- Li2TaNbO6 (R-3), [11-20] axis strained by +1%, remaining dimensions unchanged: HSE06@PBE computed smallest direct gap 4.890 eV
- SrTiO3 (strontium titanium trioxide) (P4mm): SCAN computed smallest direct gap 2.809 eV; vs observed: SrTiO3 (cubic perovskite, Pm-3m): smallest direct gap 3.77 eV (single crystal, 300 K, spectroscopic ellipsometry)
- Hf2ZrTiO8 (Cm): DFT-PBE computed smallest direct gap 2.164 eV
- Bi2Te3 (dibismuth tritelluride) (R-3m): hybrid DFT (HSE06) computed smallest direct gap 0.575 eV; vs observed: smallest direct gap 0.18 eV
- Sr2HfPbO6 (P4/mmm): DFT-PBE computed smallest direct gap 1.169 eV
- AlInN2 (Amm2): PBE+D3(BJ) computed smallest direct gap 0.180 eV; vs observed: Al0.5In0.5N (alloy, wurtzite, P63mc): optical gap 2.56 eV (film, sputtered on sapphire, degenerate n-type 10^20-10^21 cm-3, Burstein-Moss shifted)
- double perovskite Ca2FeMoO6, -3% biaxial strain parallel to (010): SCAN (remark: doubtful) computed smallest direct gap 0.762 eV
- CaHBr (P4/nmm), -1% biaxial strain in the (001) plane: GW (G₀W₀@PBE) computed smallest direct gap 6.286 eV
- demicheleite-(Cl) (bismuth thiochloride), +1.5% biaxial strain parallel to (001): DFT (LDA) computed smallest direct gap 1.692 eV; vs observed: unstrained BiSCl (SbSI type, Pnma): band gap 1.89 eV
- cubic caesium tin bromide (Pm-3m): GW (G₀W₀@PBE) computed smallest direct gap 1.176 eV
- PbCd2SeTe2 (Imm2), at 4 gigapascals: HSE06@PBE computed smallest direct gap 1.722 eV
- cuprite (red copper oxide), [111] axis strained by +3%, remaining dimensions unchanged: GW (G₀W₀@PBE) (remark: doubtful: the result may have an error that comes from the set-up or the analysis) computed smallest direct gap 1.205 eV; vs observed: unstrained Cu2O (cuprite, Pn-3m): band gap 2.17 eV
- InS (indium(II) sulfide), two-dimensional (2D) nanosheet, uniaxially strained in-plane by +1.6%, normal to a shortest lattice vector, remaining dimensions unchanged: DFT-PBE computed smallest direct gap 1.655 eV
- KGeI3 (potassium germanium triiodide) (R3m), constrained to the TlGeI3 lattice: HSE06@PBE computed smallest direct gap 1.390 eV
- SnO2 (P6222): hybrid DFT (HSE06) computed smallest direct gap 3.513 eV; vs observed: SnO2 (P42/mnm): band gap 3.6 eV (n-type)
- Al3P2As (I-4m2): GW (G₀W₀@PBE) computed smallest direct gap 2.585 eV
- β-FeP4 (C2/c): DFT (r2SCAN) computed smallest direct gap 1.310 eV; vs observed: FeP4 (monoclinic, P21/c): band gap 0.32 eV (300 K, thermal gap, twice the resistivity activation energy, resistivity vs temperature)
- Sn2S3Se (P3m1): rev-vdW-DF2 computed smallest direct gap 0.965 eV
- MoWSSe3 (P3m1), under uniaxial strain of -3% in the [0001] direction: B3LYP computed smallest direct gap 1.804 eV
- ScGe2SbTe5 (P3m1), -0.75% biaxial strain parallel to (0001): DFT (LDA) computed smallest direct gap 0.417 eV
- Mg4TiN4 (P-43m), constrained to the Mg4ZrN4 lattice: HSEsol computed smallest direct gap 3.608 eV
- Al3GaSb4 (P-43m), -2% biaxial strain parallel to (001): DFT-PBEsol computed smallest direct gap 0.607 eV
- MgTiO3 (magnesium titanium trioxide) (R3m): B3LYP computed smallest direct gap 5.103 eV; vs observed: MgTiO3 (R-3): band gap 3.7 eV (298 K)
- trigonal elemental selenium, +0.8% biaxial strain parallel to (0001): HSE06@PBE computed smallest direct gap 1.183 eV; vs observed: unstrained Se (P3221): smallest direct gap 1.95 eV (at an unstated temperature)
- SnSiO4 (Pc): HSE06@PBE computed smallest direct gap 5.147 eV
- Ga5P3As2 (R3m), under uniaxial strain of -4.5% in the [1-100] direction: vdW-DF2 computed smallest direct gap 0.554 eV; vs observed: GaP0.6As0.4 (alloy, F-43m): smallest direct gap 2.16 eV (polycrystal, 1e+17 carriers per cm³, 300 K, electroreflectance)
- In2GeSiO7 (Cm), +2.4% biaxial strain in the (001) plane: HSE06@PBE computed smallest direct gap 4.022 eV
- Ga2SeS (P63mc), +2% uniaxial strain along [1-100]: GW (G₀W₀@PBEsol) computed smallest direct gap 1.899 eV
- Ge2Si (C2/m), at 8 gigapascals: GW (G₀W₀@PBEsol) computed smallest direct gap 1.448 eV
- cubic CsSnI3 (Pm-3m): DFT-PBEsol (remark: doubtful: the gap is so narrow that the bands may be crossed or inverted) computed smallest direct gap 0.051 eV
- Al4PSbAs2 (I-4), +2.4% biaxial strain parallel to (001): PBE0 computed smallest direct gap 2.234 eV
- Zn3S2Se (P3m1), -2.4% biaxial strain parallel to (11-20): DFT-PBE computed smallest direct gap 1.462 eV